DFT results

PbZnO2 in P4mm, sheet, 3 layers | LDA (remark: doubtful) | CBM depth below vacuum: 4.20 eV
monoclinic HfZrSe₄ in P2₁/m, monoclinic | MS2 | theoretical largest gap near E_F: 0.301 eV | theoretical energy gap between occupied and unoccupied states: 0.301 eV
tetragonal Mg₂SnSiN₄ in I4̄, tetragonal | MS2 | theoretical largest gap near E_F: 2.211 eV | theoretical energy gap between occupied and unoccupied states: 2.211 eV
monoclinic WMoTe₄ in Cm, monoclinic | rVV10 | hole conductivity effective mass (directional harmonic mean): 1.458 mₑ | G_Hill: 25.10 GPa | Young's modulus (Voigt–Reuss–Hill average): 62.29 GPa | Poisson's ratio (Hill): 0.241
ScNbB2 in Pmn21, neutral Nb vacancy, 32-atom cell | GGA-PBE | density of electronic states g(E) within roughly 0.4 eV on either side of the Fermi level: 0.580 states/eV per atom
HfZrO4 in Pmmn, (100) surface, 7.2 Å film | GGA-PBE | IP: 6.06 eV
rhombohedral TaNbC₂ in R3̄m, rhombohedral | GGA-PBEsol | cell volume per atom: 11.0 A^3/atom
galena (lead monosulfide) in Fm3̄m, cubic, (001) facet, thickness t = 5.9 Å | r²SCAN | CBM depth below vacuum: 2.55 eV; vs expt.: PbS (Fm-3m): electron affinity 4.6 eV (300 K)
Zr₂Sn₂S₄Te₃Se, 2D sheet | GGA-PBEsol | work function: 5.55 eV
Ca2Pt3O8 in R-3m | GGA-PBE | cell volume per atom: 13.6 A^3/atom; vs expt.: volume 13.13 Å³/atom (diffraction)
trigonal trigermanium tetranitride in P31c, trigonal, S on the N site (site 1 of 4), 1 of 16 replaced | GGA-PBEsol | lattice parameter a: 8.396 Å | cell parameter along the c axis: 6.099 Å | mean distance between the dopant and its 3 nearest neighbours: 2.239 Å | change in cell volume per atom: 6.102 %
Hf4ZrTi2IrSi8 in Pm | PET-OMat-S (machine-learned potential) | G_Hill: 75.51 GPa | Young's modulus (Voigt–Reuss–Hill average): 194.1 GPa | maximum zone-centre vibrational frequency of the computational cell: 413.5 cm-1 | mixing enthalpy with respect to Pm Hf₄Ti₃IrSi₈ and Pm Hf₄Zr₃IrSi₈: 0.066 meV atom⁻¹ | Poisson's ratio (Hill): 0.285 | aggregate compressional wave velocity V_P: 5.465 km/s